wurtzite AlN in which Ca replaces 12.5% of the cations and 4.17% of the N sites are left vacant for charge compensation (σ = 0, single SQS configuration, Al₄₂Ca₆N₄₆) was studied in r2SCAN+rVV10 (remark: not checked against measurements), where its lattice parameter a equals 3.178 Å and its cell parameter c equals 5.010 Å.
Within r2SCAN+rVV10, h-BN-like AlN with 8.33% In substitution on the cation sublattice, layers constrained to be planar (in-plane cell vectors of the wurtzite phase's (0001) plane scaled by -1% biaxial strain, one special quasi-random Al₄₄In₄N₄₈ cell) (remark: not checked against measurements) is found to have a lattice parameter a of 3.107 Å and a cell parameter c of 4.590 Å.
rock salt AlN with Zn on 16.7% of the cation sites and Ti on 16.7% of the cation sites (stress-free, one quasi-random Al32Zn8Ti8N48 cell) was studied in r2SCAN+rVV10 (remark: not checked against measurements), where its lattice parameter a equals 4.123 Å.
LaNiC₂ (Amm2, orthorhombic) (axes labelled in order of increasing length, a to c) was studied in RPBE, where its lattice parameter a equals 4.031 Å, its unit-cell parameter b equals 4.596 Å and its cell parameter along the c axis equals 6.192 Å. As measured, LaNiC2 (Amm2) has a = 3.957, b = 4.561, c = 6.199 Å (orthorhombic CeNiC2 type, 300 K, neutron powder diffraction, on the paper's own axes).
wurtzite ZnO with 25% Be on the cation sublattice ((0001) film, in-plane biaxial strain +3%, a single quasi-random Zn₃₆Be₁₂O₄₈ configuration) was studied in r2SCAN+rVV10 (remark: not checked against measurements), where its lattice parameter a equals 3.181 Å and its cell parameter c equals 4.832 Å.
Within DFT-PBEsol, wurtzite GaN with 4.17% B on the cation sublattice (σ = 0, single SQS configuration, Ga₄₆B₂N₄₈) (remark: not checked against measurements) is found to have a lattice parameter a of 3.156 Å and a cell parameter c of 5.144 Å.
Within DFT-HSE06, wurtzite Al₀.₆₇Sc₀.₃₃N alloyed with Zn and Ti at 2.08% and 2.08% of the cation sites, respectively (σ = 0, single SQS configuration, Al₃₀Sc₁₆TiZnN₄₈) (remark: not checked against measurements) is found to have a lattice parameter a of 3.272 Å and a cell parameter c of 4.991 Å.
Within RPBE, D022 Al₃Ti (TiAl3 prototype, Pearson symbol tI8) is found to have a lattice parameter a of 3.8746 Å and a cell parameter along the c axis of 8.6757 Å. In experiments on it, a = 3.85, c = 8.59 Å (D0_22).
Within DFT-r2SCAN, ScRh₆P₄ (P6̄, hexagonal) is found to have a lattice parameter a of 6.950 Å and a cell parameter along the c axis of 3.682 Å.
Within DFT (LDA), Al-doped ferroelectric HfO₂ (Pca21, 12.5% cation substitution, 3.12% of O sites vacant for charge compensation) with dopants filling adjacent (001) cation planes one after another (relaxed lattice, Hf₂₈Al₄O₆₂ simulation cell) (remark: not checked against measurements) is found to have a lattice parameter a of 5.158 Å, a b-axis lattice parameter of 4.953 Å and a cell parameter c of 4.970 Å.
vacancy-compensated Ba-doped Pca2₁ ZrO₂, Ba on 3.12% of cation sites and vacancies on 1.56% of O sites ((111) film, in-plane biaxial strain -1%, a single quasi-random Zr₃₁BaO₆₃ configuration) was studied in r2SCAN+rVV10 (remark: not checked against measurements), where its lattice parameter a equals 5.268 Å, its b-axis lattice parameter equals 5.043 Å and its cell parameter c equals 5.088 Å.
h-BN-like AlN with 16.7% In substitution on the cation sublattice, layers constrained to be planar (in-plane cell vectors of the wurtzite phase's (0001) plane scaled by +2% biaxial strain, one special quasi-random Al₄₀In₈N₄₈ cell) was studied in DFT (LDA) (remark: not checked against measurements), where its lattice parameter a equals 3.216 Å and its cell parameter c equals 4.482 Å.
Within DFT (LDA), (Mg, Mo) co-doped layered hexagonal AlN with 12.5% Mg and 4.17% Mo on the cation sites, layers held flat (σ = 0, single SQS configuration, Al₄₀Mg₆Mo₂N₄₈) (remark: not checked against measurements) is found to have a lattice parameter a of 3.313 Å and a cell parameter c of 4.159 Å.
layered hexagonal (held flat) GaN with Nd on 8.33% of the cation sites (stress-free, one quasi-random Ga44Nd4N48 cell) was studied in r2SCAN+rVV10 (remark: not checked against measurements), where its lattice parameter a equals 3.373 Å and its cell parameter c equals 4.775 Å.
Within DFT (LDA), layered hexagonal (held flat) AlN with Sc on 25% of the cation sites (clamped to the wurtzite phase's (0001) plane at -2% biaxial strain, one quasi-random Al36Sc12N48 cell) (remark: not checked against measurements) is found to have a lattice parameter a of 3.139 Å and a cell parameter c of 4.486 Å.
h-BN-like GaN with 41.7% Sc substitution on the cation sublattice, layers constrained to be planar (σ = 0, single SQS configuration, Ga₂₈Sc₂₀N₄₈) was studied in DFT (LDA), where its lattice parameter a equals 3.459 Å and its cell parameter c equals 4.457 Å.